First-principles data

| formula | symmetry | case | functional | remark | result | experiment |
|---|---|---|---|---|---|---|
| Ta₄Ti₂C₃ | P31m | - | r2SCAN | - | heat of formation -0.7 eV per atom | - |
| Ca4Ag3AuP4 | Imm2 | - | HSE06 | - | excess enthalpy over a mechanical mixture of P63/mmc CaAuP and P63/mmc CaAgP 2.680 meV/atom | - |
| Zr4InSnN2 | P-6m2 | - | HSE06 | - | V/N 17 Å3/atom | - |
| Ba₂ZnNAs | P2₁/m | - | PBEsol | - | compression modulus 47 GPa | - |
| CaHfGeO₅ | C2/c | +1% biaxial strain in the (001) plane | RS-DDH+SOC | - | calculated lowest direct bandgap 6.544 eV | - |
| SrPdPt₂O₆ | Cmmm | +4.5% biaxial strain in the (100) plane | PBEsol | - | V/N 13 Å3/atom | - |
| HgAlSeI | P3m1 | - | PBEsol | doubtful: it relaxed to a cell whose proportions differ from the given one's by over 8% | reciprocal of the direction-averaged inverse hole effective mass 0.592 m_e; shear modulus (VRH average) 9.98 GPa; isotropic Young's modulus in the Voigt–Reuss–Hill (VRH) scheme 25.21 GPa; elastic stiffness c11 55.47 GPa; elastic stiffness c12 16.02 GPa | - |
| Li6PO5I | F-43m | - | PBEsol | - | average electron effective mass 0.50 m_e | - |
| Cs₂LiAlF₆ | P-3m1 | - | optB88-vdW | - | V/N 16 Å3/atom | - |
| Ti3TaC2 | R-3m | - | MACE-MPA-0 (machine-learned potential) | - | lowest zone-centre optic mode frequency (negative when imaginary) 129.6 1/cm | - |
| CoPdNi4 | Cmmm | +2.25% biaxial strain in the (001) plane | EAM (force field) | - | V/N 12 Å3/atom | - |
| Cd2Si2PSbAs2 | C2 | -1% uniaxial strain along [010] | HSE06 | - | lowest zone-centre optic mode frequency (negative when imaginary) 50.79 1/cm | - |
| TaTi2SiC4 | P3m1 | - | PBEsol | - | lowest zone-centre optic mode frequency (negative when imaginary) 93.63 1/cm | - |
| ordered In₀.₂₅Al₀.₇₅Sb | I-42m | - | r2SCAN | - | V/N 31 Å3/atom | - |
| Mg2NbO3 | C2/m | - | PBEsol | doubtful: it relaxed to a cell whose proportions differ from the given one's by over 8% | heat of formation -2.2 eV per atom | - |
| Al₃P₂As | P3m1 | - | HSE06 | - | calculated Eg 2.0 eV | - |
| AgRu₂ | P6₃/mmc | - | PBEsol | - | crystallographic density Dx 11.81 g/cc; mean nearest-neighbour distance 2.589 Å; cell length a 2.716 Å; lattice parameter c 13.65 Å; Ru-site bond length averaged over the 12 nearest neighbours 2.711 Å | - |
| paramontroseite vanadium dioxide | - | +3.6% shear strain between [001] and [100] | PBEsol | - | electronic density of states near the Fermi level (within about 0.4 eV) 0.514 states/eV per atom; degree of spin polarisation around EF 85.62 %; maximum atom-resolved spin moment 0.841 μB; E(ε) − E(0) 2.065 meV/atom; shear stress τ 1.757 GPa | - |
| InAl₆P₆As | R3m | on the lattice of GaAl6P6As | revPBE0 | - | calculated lowest direct bandgap 3.657 eV | - |
| ZrPtCoZn | I-4m2 | - | MS-B86bl | - | V/N 15 Å3/atom | - |
| rhombohedral aluminum carbide | - | - | PBEsol | - | V/N 11 Å3/atom | volume = 11.42 Å³/atom (diffraction) |
| Ba₂ScSnO₆ | Fm-3m | - | PET-OMAD-S (machine-learned potential) | - | shear modulus (VRH average) 70.92 GPa; isotropic Young's modulus in the Voigt–Reuss–Hill (VRH) scheme 180.7 GPa; elastic stiffness c11 250.4 GPa; elastic stiffness c12 74.49 GPa; elastic stiffness c44 61.39 GPa; Hill-averaged Poisson ratio 0.274 | - |
| MgHg2ZnSe4 | R3m | +2.4% uniaxial strain along [0001] | SevenNet-0 (machine-learned potential) | - | V/N 28 Å3/atom | - |
| K2Ca2I5Br | P1 | - | HSE06 | - | calculated Eg 5.1 eV | - |